Calculated properties

Calculations on a neutral O vacancy (next to 1 Cd, 1 Mg and 2 Sn) in Mg3CdSn2O8 (Imm2) (28-atom cell) with B3PW91 yield a calculated width of the largest electronic gap close to EF of 2.583 eV and a calculated highest occupied to lowest unoccupied eigenvalue gap of 2.583 eV.
Calculations on Cd at the Sr position (CdSr) in scheelite-type MoSrO4 (sublattice concentration 1/4) with r²SCAN yield a calculated width of the largest electronic gap close to EF of 3.668 eV and a calculated highest occupied to lowest unoccupied eigenvalue gap of 3.668 eV.
Calculations on CsClF2 (C2/m) with PBE0 yield a calculated width of the largest electronic gap close to EF of 6.356 eV and a calculated highest occupied to lowest unoccupied eigenvalue gap of 6.356 eV.
With GGA-PBEsol, we obtain for Ca at the Ni position (CaNi) in 2H-NiBaO3 (sublattice concentration 1/6) a calculated width of the largest electronic gap close to EF of 1.132 eV and a calculated highest occupied to lowest unoccupied eigenvalue gap of 0.000 eV.
With DD-RSH-CAM, we obtain for monoclinic ZrO2 a calculated width of the largest electronic gap close to EF of 6.301 eV and a calculated highest occupied to lowest unoccupied eigenvalue gap of 6.301 eV. In experiments on it, the band gap is 5.5 eV.
Calculations on Cr5Ba5O14 (P-3m1) with HSE12 (remark: not the ground state; doubtful) yield a calculated width of the largest electronic gap close to EF of 2.179 eV.
With HSE, we obtain for P at the N position (PN) (next to 2 Fe) in FeAc2N3 (Immm) (sublattice concentration 1/18) (remark: doubtful: the moment doesn't fit the electron count, so bands are partly filled on this k-mesh) a calculated width of the largest electronic gap close to EF of 0.272 eV, a calculated highest occupied to lowest unoccupied eigenvalue gap of 0.000 eV, a net spin magnetisation per cell of 1 μB and a maximum site-projected spin moment of 3.391 μB.
With HSE, we obtain for Zn3Si3WO12 (R3) a calculated width of the largest electronic gap close to EF of 5.433 eV and a calculated highest occupied to lowest unoccupied eigenvalue gap of 5.433 eV.
Calculations on the neutral S vacancy (VS) (site 1 of 4) in ordered Cd0.25Zn0.75S (R3m) (simulation box of 32 atoms) with PBEsol+D3(BJ) yield a calculated width of the largest electronic gap close to EF of 1.721 eV and a calculated highest occupied to lowest unoccupied eigenvalue gap of 1.721 eV. Experiment gives Cd0.25Zn0.75S (alloy, P63mc) a band gap of 3.2 eV (film, optical absorption).
With r2SCANh, we obtain for Li at the Pb position (LiPb) in scrutinyite (PbO2) (sublattice concentration 1/8) a calculated width of the largest electronic gap close to EF of 0.557 eV, a calculated highest occupied to lowest unoccupied eigenvalue gap of 0.557 eV, a net spin magnetisation per cell of 3 μB and a maximum site-projected spin moment of 0.866 μB. Experimentally, undoped PbO2 (β, P42/mnm) has an optical gap of 1.7 eV.
Calculations on N at the C position (NC) in Y2CS (P63/mmc) (sublattice concentration 1/8) with r²SCAN yield a calculated width of the largest electronic gap close to EF of 0.303 eV and a calculated highest occupied to lowest unoccupied eigenvalue gap of 0.000 eV.
Calculations on InBr2 (Pnna) with HSE yield a calculated width of the largest electronic gap close to EF of 3.141 eV and a calculated highest occupied to lowest unoccupied eigenvalue gap of 3.141 eV.